* YScIr2 (P4/mmm): DFT-r2SCAN CIELAB lightness L* 78, a* 6, yellowness (b*) 23, C* value in CIELAB color space 24
* Dy(SeO3)Cl (Pnma): DFT-HSE06 (remark: 4f levels left out) calculated smallest valence-to-conduction band separation at the same k-point 6.11 eV
* ScNiB2 (Pnma): DFT-r2SCAN formation enthalpy -0.70 eV/atom
* TaNb12Rh3 (Pmmm): DFT-r2SCAN Fermi-level DOS projected onto Ta 5d orbitals (per eV per Ta atom) 1.08, Fermi-level DOS projected onto Nb 4d orbitals (per eV per Nb atom) 0.81, Fermi-level DOS projected onto Rh 4d orbitals (per eV per Rh atom) 0.46
* TlMnCr2O8 (C2/m): r2SCAN+U thallium 6s occupation number per atom 1.9, VBM-referenced center of mass of the occupied Tl 6s partial DOS -2.34 eV, thallium 6p occupation number per atom 0.4, VBM-referenced center of mass of the occupied Tl 6p partial DOS -3.33 eV, manganese 3d occupation number per atom 4.8, VBM-referenced center of mass of the occupied Mn 3d partial DOS -3.61 eV
* InSn3 (I4/mmm): DFT-r2SCAN tin 5p occupation number per atom 2.3, occupied Sn 5p band center relative to the Fermi level -3.24 eV
* CaFeAsF (P4/nmm): DFT-r2SCAN bulk elastic modulus 72 GPa [experiment: CaFeAsF (Cmme): bulk modulus 89.4 GPa (powder, 40 K, synchrotron XRD in helium)]
* Na2ScNpTe4 (P2/m): r2SCAN+rVV10 NN Sc–Te separation 2.97 angstrom, NN Np–Te separation 3.12 angstrom, NN Na–Te separation 3.14 angstrom